Relaxed structures from a DFT study of Nb on Pb's site in Pb2ZrTiO6 (R3m)

They can include metastable forms and reference structures, such as a clean host or a free molecule. Learned potentials proposed many of the starting structures, and made any amorphous part.

A periodic cell (NbO78Pb25Ti13Zr13, charge +3), relaxed in r2SCAN:
130
Lattice="11.4679 -3.3105 4.7477 8.6009 1.6552 -9.4954 2.867 8.2762 9.4954" pbc="T T T"
O 9.813 2.661 -7.684
Ti 8.61 1.696 -6.273
O 10.207 1.06 -5.483
O 7.292 0.653 -5.393
O 12.972 0.748 -5.272
O 8.431 3.332 -5.314
Pb 11.501 3.398 -4.813
Zr 17.164 0.035 -3.862
Zr 11.441 0.17 -3.932
Zr 8.613 4.909 -3.81
O 9.574 0.399 -2.966
O 6.336 1.673 -2.975
O 18.582 -1.019 -2.867
O 15.546 -0.735 -2.881
O 11.839 1.886 -2.898
O 12.762 -0.909 -2.813
O 17.334 1.777 -2.827
O 10.065 3.97 -2.816
O 12.749 4.367 -2.819
Pb 11.467 6.521 -2.466
Pb 14.267 1.688 -2.444
Nb 8.01 0.995 -2.142
Ti 14.315 -1.602 -1.489
Ti 11.402 3.256 -1.483
Ti 17.195 3.315 -1.46
Ti 5.724 3.379 -1.515
O 7.42 2.391 -0.798
O 14.183 0.033 -0.554
O 4.479 2.301 -0.567
O 12.943 7.355 -0.606
O 15.818 -2.321 -0.534
O 2.726 0.003 -0.53
O 8.405 -0.024 -0.542
O 10.166 2.305 -0.502
O 15.871 2.389 -0.478
O 13.004 2.635 -0.531
O 18.69 2.61 -0.524
O 11.312 4.961 -0.526
O 17.04 4.979 -0.532
O 10.008 7.56 -0.492
Pb 17.287 0.119 -0.117
Pb 8.681 5.103 -0.062
Pb 5.516 -0.022 0.001
Pb 11.491 0.042 -0.045
Pb 14.269 4.85 -0.041
Zr 11.513 6.643 0.839
Zr 14.36 1.641 0.917
Zr 2.836 1.747 0.857
Zr 8.61 1.714 0.94
Zr 17.126 6.614 0.929
O 11.636 8.414 1.835
O 11.589 -1.548 1.91
O 15.803 0.537 1.919
O 4.232 0.645 1.897
O 10.006 0.663 1.922
O 12.724 0.917 1.881
O 6.963 0.97 1.881
O 18.421 0.976 1.881
O 3.032 3.447 1.913
O 14.39 3.391 1.914
O 20.192 3.386 1.914
O 8.7 3.474 1.866
O 18.591 5.564 1.888
O 9.92 5.973 1.937
O 7.222 5.742 1.974
O 12.891 5.656 1.959
O 15.615 5.817 1.984
Pb 8.747 8.346 2.163
Pb 14.326 8.398 2.231
Pb 14.208 -1.682 2.277
Pb 8.579 -1.62 2.31
Pb 11.585 3.31 2.279
Pb 5.684 3.375 2.288
Pb 17.247 3.439 2.286
Ti 5.744 0.046 3.246
Ti 8.579 4.961 3.241
Ti 11.445 0.039 3.27
Ti 14.337 5.036 3.31
Ti 20.072 5.009 3.26
O 10.091 -0.9 4.226
O 7.219 -0.659 4.193
O 12.973 -0.687 4.163
O 5.557 1.691 4.2
O 11.351 1.68 4.23
O 12.965 4.036 4.219
O 18.67 4.041 4.2
O 7.265 4.061 4.208
O 15.781 4.188 4.231
O 4.377 4.317 4.203
O 10.152 4.289 4.157
O 19.892 6.651 4.19
O 17.183 1.537 4.312
O 8.655 6.581 4.321
O 14.148 6.629 4.316
Pb 11.307 6.551 4.352
Pb 11.476 -3.247 4.675
Pb 8.638 1.67 4.734
Pb 14.334 1.813 4.714
Pb 5.587 6.614 4.675
Pb 17.131 6.709 4.712
Zr 8.476 8.248 5.487
Zr 5.722 3.323 5.624
Zr 11.463 3.369 5.635
Zr 17.243 3.362 5.652
O 12.93 2.391 6.649
O 15.636 2.589 6.648
O 5.924 5.119 6.612
O 17.194 5.118 6.644
O 11.578 5.256 6.565
O 4.335 7.345 6.611
O 7.214 2.415 6.664
O 9.908 2.599 6.663
O 7.045 7.604 6.687
O 10.075 7.558 6.837
Pb 8.388 4.83 7.024
Pb 14.519 4.984 6.999
Pb 11.464 0.067 7.056
Ti 14.315 1.701 8.009
Ti 5.711 6.639 7.993
Ti 11.369 6.382 8.067
O 12.959 5.98 8.899
O 12.96 0.776 8.964
O 14.271 3.342 8.959
O 10.107 5.606 9.032
O 15.822 5.738 8.956
O 7.2 5.918 8.969
Pb 11.427 3.173 9.499
Zr 14.289 4.983 10.383
O 12.706 4.235 11.4
O 8.72 6.718 11.423

A periodic cell (NbO36Pb11Ti6Zr6, charge +3), relaxed in r2SCAN with forces of up to 0.16 eV/Å left:
60
Lattice="5.7339 -6.621 -4.7477 -2.867 8.2762 -4.7477 5.7339 6.621 4.7477" pbc="T T T"
O 4.157 2.505 -7.661
Ti 2.838 1.644 -6.244
O 2.768 3.374 -5.454
O 7.261 5.873 -5.351
O 4.392 0.978 -5.346
O 1.543 5.999 -5.341
O 5.642 -1.695 -5.196
O 4.449 5.634 -5.156
Pb 5.521 3.288 -4.966
Pb 2.995 -1.544 -4.885
Pb 3.003 8.121 -4.727
Zr 5.855 -0.016 -3.946
Zr 2.688 4.908 -3.924
Zr 8.507 4.935 -3.857
O 3.184 -3.1 -2.858
O 3.966 -0.209 -2.92
O 3.634 3.287 -2.933
O 6.822 4.152 -2.929
O 1.046 4.327 -2.92
O 7.195 8.9 -2.856
O 3.033 6.598 -2.805
O 8.715 6.659 -2.816
O 1.482 8.927 -2.827
O 4.273 9.103 -2.844
O 7.111 -0.971 -2.713
O 5.59 1.715 -2.676
Pb -0.173 6.554 -2.556
Pb 5.725 -3.323 -2.504
Pb 8.912 1.606 -2.504
Pb 5.638 6.803 -2.525
Nb 3.635 1.57 -2.082
Ti 2.798 -1.662 -1.516
Ti 8.569 -1.645 -1.467
Ti 0.163 3.239 -1.544
Ti 2.852 8.292 -1.481
Ti 6.002 3.344 -1.447
O 1.81 2.522 -0.889
O 2.889 0.172 -0.707
O 5.511 4.899 -0.561
O 2.866 9.953 -0.574
O 8.57 -0.026 -0.486
O 4.488 2.265 -0.52
O 10.276 2.312 -0.494
O 7.381 2.711 -0.509
O 7.263 7.34 -0.498
O 4.357 7.535 -0.542
O 1.54 7.455 -0.399
O 4.451 12.395 -0.44
Pb 2.974 5.005 -0.077
Pb 5.54 9.89 -0.103
Zr 2.856 1.613 0.935
Zr 8.677 1.708 0.9
Zr 5.811 6.603 0.864
O 2.998 3.395 1.868
O 7.139 5.532 1.928
O 4.15 5.861 1.872
O 5.714 8.378 1.864
O 4.173 10.586 1.968
Pb 5.618 3.354 2.273
Pb 5.655 6.591 4.652

A periodic cell (NbO78Pb25Ti13Zr13, charge +3), relaxed in r2SCAN:
130
Lattice="11.4679 -3.3105 4.7477 8.6009 1.6552 -9.4954 2.867 8.2762 9.4954" pbc="T T T"
O 9.878 2.575 -7.684
Ti 8.582 1.659 -6.276
O 10.166 1.044 -5.419
O 8.372 3.349 -5.445
O 7.268 0.699 -5.306
O 12.972 0.833 -5.163
Pb 11.563 3.322 -5.121
Zr 11.504 0.008 -3.958
Zr 17.235 -0.017 -3.897
Zr 8.528 4.891 -3.919
O 12.625 4.128 -2.951
O 18.632 -1.063 -2.91
O 15.576 -0.711 -2.891
O 9.62 -0.146 -2.946
O 17.326 1.729 -2.853
O 5.814 1.766 -2.914
O 9.41 3.338 -2.856
O 12.814 -0.967 -2.8
O 11.31 1.695 -2.655
Pb 14.562 1.55 -2.463
Pb 11.446 6.77 -2.49
Nb 9.329 1.593 -2.035
Ti 5.876 3.269 -1.551
Ti 14.339 -1.688 -1.492
Ti 11.72 3.348 -1.49
Ti 17.224 3.347 -1.476
O 7.569 2.524 -0.903
O 8.599 0.171 -0.684
O 18.728 2.623 -0.567
O 11.277 4.924 -0.617
O 12.971 7.341 -0.554
O 10.089 7.557 -0.565
O 2.799 -0.026 -0.547
O 14.247 -0.017 -0.527
O 4.545 2.304 -0.499
O 10.221 2.255 -0.481
O 15.887 2.348 -0.527
O 13.052 2.657 -0.53
O 17.106 4.973 -0.537
Pb 5.646 0.006 -0.077
Pb 17.2 -0.044 -0.115
Pb 8.576 4.993 -0.068
Pb 11.626 -0.11 -0.023
Pb 14.406 5.014 0.012
Zr 2.882 1.695 0.832
Zr 14.4 1.65 0.935
Zr 11.467 6.604 0.86
Zr 17.203 6.635 0.923
Zr 8.578 1.64 0.974
O 6.941 0.91 1.834
O 18.288 1.019 1.762
O 11.603 -1.56 1.896
O 4.229 0.597 1.926
O 12.735 0.93 1.878
O 20.233 3.3 1.899
O 8.675 3.43 1.854
O 14.49 3.412 1.908
O 12.914 5.608 1.887
O 18.67 5.58 1.861
O 7.214 5.704 1.935
O 9.907 5.855 1.901
O 15.635 5.862 1.942
O 11.641 8.351 1.873
O 9.996 0.649 1.962
O 15.717 0.62 2.021
O 3.017 3.366 1.955
Pb 14.233 8.388 2.184
Pb 8.625 -1.65 2.296
Pb 14.447 -1.589 2.274
Pb 11.528 3.329 2.317
Pb 17.226 3.283 2.291
Pb 5.705 3.398 2.288
Pb 8.589 8.216 2.28
Ti 5.747 -0.007 3.246
Ti 11.49 0.029 3.26
Ti 8.604 4.967 3.257
Ti 14.344 4.975 3.282
Ti 20.056 4.96 3.252
O 5.549 1.685 4.141
O 10.151 -0.954 4.221
O 7.253 -0.662 4.178
O 13.038 -0.676 4.15
O 17.255 1.572 4.242
O 11.379 1.654 4.236
O 7.233 4.041 4.226
O 12.973 3.997 4.186
O 18.695 4.059 4.203
O 4.353 4.238 4.216
O 15.791 4.205 4.23
O 10.114 4.257 4.203
O 8.546 6.609 4.198
O 19.906 6.626 4.157
O 14.143 6.606 4.294
Pb 11.352 6.64 4.603
Pb 8.644 1.672 4.723
Pb 14.32 1.71 4.704
Pb 5.738 6.621 4.707
Pb 17.228 6.584 4.703
Zr 5.736 3.287 5.616
Zr 17.204 3.29 5.629
Zr 8.63 8.28 5.638
Zr 11.479 3.355 5.657
O 7.169 2.297 6.647
O 9.903 2.558 6.641
O 5.871 5.017 6.65
O 17.306 5.091 6.607
O 11.736 5.185 6.607
O 4.296 7.249 6.636
O 7.029 7.467 6.617
O 12.936 2.337 6.657
O 15.656 2.5 6.662
O 9.984 7.186 6.659
Pb 11.442 0.006 6.989
Pb 14.369 4.923 7.037
Pb 8.462 5.021 7.015
Ti 14.323 1.646 8.032
Ti 5.72 6.631 7.995
Ti 11.415 6.61 7.983
O 7.24 5.885 8.949
O 18.693 5.857 8.902
O 13.005 5.998 8.87
O 13.006 0.648 9.008
O 14.214 3.302 8.952
O 15.854 5.688 8.969
O 10.169 5.789 9.026
Pb 11.446 3.242 9.471
Zr 14.329 4.978 10.365
O 12.77 4.159 11.371
O 8.725 6.701 11.46
Pb 14.348 4.98 14.167

A periodic cell (NbO36Pb11Ti6Zr6, charge +3), relaxed in r2SCAN with forces of up to 0.15 eV/Å left:
60
Lattice="5.7339 -6.621 -4.7477 -2.867 8.2762 -4.7477 5.7339 6.621 4.7477" pbc="T T T"
O 4.224 2.412 -7.634
Ti 2.816 1.693 -6.302
O 2.633 3.348 -5.455
O 5.547 -1.61 -5.336
O 4.326 0.955 -5.272
O 7.229 5.936 -5.26
O 4.393 5.675 -5.19
O 1.402 5.94 -5.208
Pb 5.651 3.183 -4.837
Zr 2.786 5.017 -3.97
Zr 5.689 0.019 -3.862
Zr 8.532 4.927 -3.893
O 3.925 3.489 -2.96
O 4.181 -0.946 -2.9
O 6.877 4.214 -2.866
O 7.186 8.833 -2.936
O 1.485 8.923 -2.893
O 7.223 -0.915 -2.844
O 0.952 1.504 -2.774
O 5.933 1.72 -2.826
O 3.016 6.635 -2.804
O 8.789 6.611 -2.829
O 4.234 9.074 -2.827
O 3.072 -3.421 -2.667
O 1.472 3.97 -2.678
Pb 5.527 -3.235 -2.555
Pb 8.481 1.428 -2.567
Pb 5.727 6.696 -2.555
Pb -0.146 6.781 -2.51
Nb 2.541 2.35 -2.052
Ti 2.795 -1.471 -1.6
Ti 8.575 -1.72 -1.47
Ti 5.759 3.285 -1.507
Ti -0.188 3.48 -1.532
Ti 2.889 8.269 -1.475
O 2.655 0.272 -0.873
O 4.127 2.393 -0.708
O 7.257 7.222 -0.655
O 8.443 -0.009 -0.578
O 10.165 2.357 -0.555
O 5.524 4.918 -0.572
O 2.806 9.942 -0.577
O 7.09 2.575 -0.462
O 1.562 2.758 -0.488
O 1.489 7.412 -0.506
O 4.352 7.566 -0.453
Pb 5.631 10.212 -0.507
O 4.356 12.39 -0.549
Pb 8.548 5.119 -0.22
Pb 5.77 -0.022 -0.039
Pb 2.942 5.167 -0.02
Zr 8.602 1.639 0.803
Zr 5.816 6.65 0.813
Zr 2.894 1.677 0.967
O 7.196 5.402 1.759
O 4.374 10.542 1.847
O 3.052 3.432 1.933
O 4.256 5.954 1.935
Pb 5.74 3.386 2.238
Pb 5.692 6.543 4.604

A periodic cell (NbO36Pb11Ti6Zr6, charge +1, atomic moments summing to 1.6 μB), relaxed in r2SCAN with forces of up to 0.14 eV/Å left:
60
Lattice="5.7339 -6.621 -4.7477 -2.867 8.2762 -4.7477 5.7339 6.621 4.7477" pbc="T T T"
O 4.109 2.655 -7.583
Ti 2.885 1.666 -6.236
O 4.377 0.953 -5.354
O 4.332 5.741 -5.311
O 1.503 5.942 -5.324
O 7.158 5.89 -5.272
O 5.676 -1.71 -5.169
O 2.715 3.323 -5.243
Pb 5.852 3.404 -4.853
Pb 0.182 3.301 -4.819
Zr 5.598 0.078 -3.868
Zr 8.697 4.973 -3.875
Zr 2.893 4.979 -3.843
O 2.99 -3.081 -2.936
O 0.522 1.734 -2.934
O 5.966 1.881 -2.944
O 2.946 6.804 -2.879
O 8.719 6.76 -2.894
O 7.112 -0.838 -2.834
O 4.415 4.165 -2.808
O 7.11 4.313 -2.793
O 1.276 4.359 -2.815
O 7.152 9.018 -2.823
O 1.43 9.051 -2.827
O 4.141 9.29 -2.789
O 4.007 -0.281 -2.661
Pb 5.889 6.55 -2.561
Pb 8.471 1.64 -2.477
Pb 0.145 6.735 -2.517
Pb 5.803 -3.346 -2.443
Nb 2.378 1.073 -2.111
Ti 5.586 3.24 -1.569
Ti 2.872 -1.688 -1.532
Ti 8.6 -1.616 -1.486
Ti -0.014 3.38 -1.488
Ti 2.9 8.301 -1.508
O 4.245 2.25 -0.741
O 1.525 2.469 -0.686
O 10.128 2.375 -0.576
O 7.184 2.589 -0.565
O 7.234 7.312 -0.626
O 1.483 7.361 -0.573
O 4.354 12.269 -0.612
O 8.444 0.015 -0.492
O 5.729 4.918 -0.456
O 4.323 7.598 -0.492
O 2.667 9.961 -0.535
O 2.626 -0.052 -0.378
Pb 8.295 4.87 -0.302
Pb 5.757 -0.012 -0.102
Pb 11.401 0.035 -0.018
Pb 2.673 5.097 -0.039
Zr 5.652 6.597 0.806
Zr 2.861 1.718 0.885
Zr 8.597 1.698 0.871
O 2.884 3.493 1.856
O 4.131 5.934 1.934
O 4.365 10.548 1.907
O 7.203 5.854 1.967
Pb 5.741 3.238 2.302

A periodic cell (NbO78Pb25Ti13Zr13, charge +1, atomic moments summing to 1.6 μB), relaxed in r2SCAN:
130
Lattice="11.4679 -3.3105 4.7477 8.6009 1.6552 -9.4954 2.867 8.2762 9.4954" pbc="T T T"
O 9.871 2.582 -7.621
Ti 8.592 1.675 -6.254
O 7.233 0.709 -5.384
O 10.111 0.97 -5.352
O 12.949 0.731 -5.296
O 8.451 3.322 -5.305
Pb 11.49 3.333 -4.814
Zr 17.17 0.004 -3.857
Zr 11.354 0.053 -3.838
Zr 8.597 4.935 -3.846
O 18.643 -0.967 -2.871
O 15.576 -0.75 -2.863
O 6.296 1.73 -2.895
O 11.726 1.837 -2.941
O 10.126 4.073 -2.891
O 12.836 -0.928 -2.842
O 17.326 1.768 -2.846
O 12.782 4.265 -2.788
O 9.732 -0.33 -2.694
Pb 11.44 6.469 -2.458
Pb 14.224 1.632 -2.443
Nb 8.168 1.099 -2.066
Ti 14.343 -1.644 -1.476
Ti 11.361 3.221 -1.513
Ti 5.75 3.335 -1.494
Ti 17.172 3.294 -1.48
O 9.914 2.2 -0.821
O 14.19 0.014 -0.568
O 4.394 2.324 -0.602
O 7.253 2.482 -0.631
O 17.053 4.974 -0.555
O 12.944 7.308 -0.593
O 15.82 -2.324 -0.498
O 2.716 -0.025 -0.52
O 15.802 2.417 -0.526
O 12.841 2.513 -0.513
O 18.668 2.588 -0.547
O 11.25 4.888 -0.513
O 10.045 7.532 -0.543
O 8.403 -0.082 -0.382
Pb 17.279 0.028 -0.059
Pb 8.639 5.028 -0.054
Pb 5.65 -0.016 -0.014
Pb 11.465 -0.007 -0.049
Pb 14.328 4.891 -0.013
Zr 14.348 1.613 0.904
Zr 2.859 1.686 0.875
Zr 8.59 1.676 0.926
Zr 11.494 6.618 0.859
Zr 17.175 6.627 0.896
O 11.602 8.389 1.847
O 11.549 -1.557 1.911
O 15.806 0.536 1.859
O 4.292 0.671 1.904
O 10.091 0.752 1.897
O 12.787 0.854 1.928
O 7.002 0.958 1.934
O 18.441 1.004 1.906
O 3.011 3.431 1.885
O 14.407 3.378 1.897
O 20.18 3.411 1.879
O 8.747 3.471 1.851
O 12.905 5.639 1.916
O 18.625 5.61 1.875
O 7.214 5.716 1.94
O 15.61 5.833 1.915
O 9.884 5.948 1.901
Pb 8.585 -1.658 2.314
Pb 14.241 -1.665 2.306
Pb 5.709 3.315 2.32
Pb 11.567 3.289 2.307
Pb 17.28 3.368 2.295
Pb 8.695 8.235 2.259
Pb 14.324 8.321 2.32
Ti 8.599 4.955 3.244
Ti 5.719 0.009 3.277
Ti 11.454 0.02 3.271
Ti 14.342 4.987 3.284
Ti 20.084 4.985 3.256
O 10.058 -0.867 4.202
O 7.203 -0.71 4.211
O 12.936 -0.744 4.199
O 5.582 1.67 4.219
O 11.377 1.673 4.229
O 12.958 4.042 4.189
O 18.68 4.038 4.184
O 7.252 4.053 4.183
O 15.797 4.213 4.213
O 4.357 4.261 4.209
O 10.134 4.287 4.173
O 19.95 6.638 4.184
O 17.11 1.591 4.253
O 8.6 6.623 4.255
O 14.172 6.62 4.261
Pb 11.352 6.577 4.587
Pb 11.474 -3.284 4.707
Pb 8.624 1.642 4.731
Pb 14.35 1.72 4.721
Pb 5.667 6.618 4.723
Pb 17.108 6.695 4.739
Zr 5.724 3.305 5.645
Zr 11.474 3.34 5.64
Zr 17.229 3.336 5.644
Zr 8.561 8.271 5.59
O 7.23 2.387 6.637
O 12.945 2.388 6.643
O 15.635 2.568 6.644
O 5.91 5.098 6.615
O 11.613 5.185 6.575
O 4.342 7.326 6.628
O 9.914 2.575 6.657
O 17.249 5.091 6.654
O 10.108 7.507 6.722
O 7.05 7.583 6.688
Pb 11.45 0.024 7.051
Pb 8.491 4.875 7.063
Pb 14.449 4.931 7.054
Ti 14.324 1.673 8.01
Ti 11.449 6.538 8.016
Ti 5.707 6.62 8.011
O 12.935 0.779 8.924
O 10.087 5.66 8.935
O 12.979 5.905 8.911
O 14.271 3.319 8.957
O 15.827 5.719 8.957
O 7.201 5.895 8.955
Pb 11.437 3.256 9.467
Zr 14.309 4.967 10.39
O 12.72 4.213 11.381
O 8.736 6.723 11.402

A periodic cell (NbO36Pb11Ti6Zr6, charge -1), relaxed in r2SCAN with forces of up to 0.24 eV/Å left:
60
Lattice="5.7339 -6.621 -4.7477 -2.867 8.2762 -4.7477 5.7339 6.621 4.7477" pbc="T T T"
O 4.286 2.386 -7.47
Ti 2.904 1.678 -6.263
O 4.273 0.779 -5.259
O 2.69 3.253 -5.322
O 4.385 5.628 -5.319
O 1.49 5.844 -5.349
O 7.17 5.837 -5.267
O 5.67 -1.705 -5.225
Pb 0.072 3.405 -4.957
Pb 2.974 -1.539 -4.847
Pb 5.838 3.262 -4.846
Zr 2.912 5.053 -3.98
Zr 5.733 0.02 -3.86
Zr 8.647 4.924 -3.89
O 1.289 4.195 -2.995
O 4.185 -0.884 -2.858
O 5.946 1.772 -2.887
O 4.07 3.758 -2.856
O 1.472 8.933 -2.886
O 7.204 8.894 -2.869
O 7.13 -0.97 -2.762
O 0.602 1.703 -2.844
O 6.909 4.247 -2.829
O 8.67 6.625 -2.845
O 3 6.661 -2.777
O 4.159 9.155 -2.793
Pb 5.716 -3.145 -2.551
Pb 5.981 6.615 -2.566
Pb 8.648 1.555 -2.519
Pb 0.022 6.817 -2.515
Nb 2.429 2.664 -2.059
Ti 0.05 3.346 -1.551
Ti 8.666 -1.661 -1.529
Ti 2.868 -1.596 -1.545
Ti 5.705 3.282 -1.528
Ti 2.934 8.287 -1.498
O 4.114 2.281 -0.765
O 10.004 2.254 -0.622
O 7.215 7.211 -0.624
O 1.404 7.418 -0.597
O 4.354 12.198 -0.589
O 8.352 -0.07 -0.485
O 5.457 4.903 -0.541
O 2.618 9.904 -0.535
O 2.691 -0.157 -0.438
O 6.981 2.489 -0.439
O 4.324 7.672 -0.376
O 1.27 2.239 -0.344
Pb 0.067 0.056 -0.163
Pb 2.852 5.049 -0.225
Pb 5.828 0.098 -0.089
Zr 8.655 1.638 0.833
Zr 2.883 1.667 0.883
Zr 5.798 6.648 0.869
O 3.02 3.468 1.809
O 4.304 10.468 1.832
O 8.735 3.314 1.904
O 7.171 5.502 1.859
O 4.266 6.026 2.127
Pb 5.879 3.313 2.217

A periodic cell (NbO36Pb11Ti6Zr6, charge -1), relaxed in r2SCAN with forces of up to 0.21 eV/Å left:
60
Lattice="5.7339 -6.621 -4.7477 -2.867 8.2762 -4.7477 5.7339 6.621 4.7477" pbc="T T T"
O 4.022 2.626 -7.64
Ti 2.907 1.702 -6.265
O 4.285 0.839 -5.402
O 7.155 5.724 -5.407
O 2.713 3.363 -5.276
O 1.478 6.023 -5.327
O 5.87 -1.73 -5.189
O 4.365 5.721 -5.24
Pb 6.014 3.368 -5.032
Pb 0.183 3.282 -4.928
Zr 5.734 0.034 -3.951
Zr 2.944 4.967 -3.885
Zr 8.674 4.982 -3.873
O 7.01 4.072 -2.969
O 1.164 4.296 -2.982
O 3.959 -0.505 -2.853
O 8.476 6.736 -2.872
O 5.43 1.77 -2.786
O 2.694 6.721 -2.773
O 7.088 9.021 -2.783
O 4.169 9.177 -2.785
O 1.37 9.079 -2.712
O 6.983 -0.763 -2.586
O 4.229 4.16 -2.62
Pb 0.248 6.642 -2.565
Pb 5.883 -3.287 -2.509
Pb 8.754 1.82 -2.515
Pb 5.903 6.717 -2.505
Nb 3.591 1.311 -1.802
Ti 8.616 -1.611 -1.564
Ti 0.125 3.296 -1.56
Ti 5.726 3.362 -1.559
Ti 2.942 8.298 -1.559
Ti 2.87 -1.592 -1.532
O 1.763 2.47 -0.973
O 7.243 2.518 -0.636
O 5.916 5.05 -0.59
O 4.291 7.443 -0.595
O 8.68 -0.04 -0.522
O 10.25 2.362 -0.477
O 7.177 7.486 -0.519
O 2.762 9.9 -0.472
O 4.347 12.276 -0.533
O 2.568 -0.035 -0.447
O 1.407 7.521 -0.423
Pb 5.812 -0.079 -0.278
O 4.383 2.723 -0.33
Pb 2.914 4.891 -0.227
Pb 11.397 0.083 -0.061
Pb 8.449 5.071 -0.119
Zr 2.898 1.662 0.847
Zr 8.597 1.702 0.839
Zr 5.715 6.662 0.856
O 2.585 3.505 1.792
O 8.615 3.476 1.835
O 4.121 5.762 1.814
O 5.621 8.448 1.808
O 7.069 5.664 1.962
O 4.218 10.691 2.109
Pb 5.87 3.38 2.269

A periodic cell (NbO36Pb11Ti6Zr6, atomic moments summing to 0.7 μB), relaxed in r2SCAN with forces of up to 0.19 eV/Å left:
60
Lattice="5.7339 -6.621 -4.7477 -2.867 8.2762 -4.7477 5.7339 6.621 4.7477" pbc="T T T"
O 4.159 2.471 -7.612
Ti 2.888 1.63 -6.227
O 2.705 3.353 -5.369
O 5.518 -1.685 -5.284
O 4.346 0.943 -5.304
O 7.284 5.939 -5.341
O 1.54 5.998 -5.294
O 4.453 5.649 -5.134
Pb 5.82 3.309 -4.962
Pb 2.939 -1.619 -4.857
Pb 2.953 8.065 -4.777
Zr 5.874 -0.094 -3.956
Zr 2.845 4.84 -3.862
Zr 8.565 4.986 -3.89
O 6.866 4.288 -2.969
O 3.143 -3.13 -2.866
O 4.111 -0.47 -2.895
O 5.895 1.714 -2.945
O 1.157 4.262 -2.876
O 1.429 8.821 -2.904
O 7.204 9.02 -2.879
O 4.003 3.54 -2.796
O 3.067 6.592 -2.795
O 8.619 6.701 -2.81
O 4.173 9.162 -2.811
O 7.138 -1.033 -2.728
Pb 5.688 -3.417 -2.491
Pb 8.825 1.657 -2.493
Pb 0.025 6.633 -2.525
Pb 5.784 6.638 -2.487
Nb 3.949 1.527 -2.107
Ti 5.792 3.244 -1.562
Ti 8.571 -1.675 -1.491
Ti 2.859 -1.638 -1.523
Ti 0.084 3.266 -1.499
Ti 2.9 8.27 -1.518
O 2.902 0.188 -0.746
O 10.104 2.352 -0.554
O 5.511 5.061 -0.629
O 1.489 7.319 -0.598
O 2.657 9.945 -0.587
O 8.551 -0.022 -0.504
O 1.456 2.63 -0.481
O 7.253 2.62 -0.53
O 7.205 7.396 -0.529
O 4.309 7.619 -0.478
O 4.443 12.413 -0.476
O 4.325 2.561 -0.326
Pb 11.349 0.037 -0.052
Pb 3.106 4.901 -0.145
Pb 5.668 9.879 -0.038
Zr 2.849 1.63 0.879
Zr 8.569 1.686 0.866
Zr 5.806 6.609 0.875
O 7.152 5.534 1.893
O 4.165 5.806 1.861
O 5.73 8.375 1.899
O 4.184 10.558 1.893
O 3.005 3.323 2.028
Pb 5.627 3.373 2.237
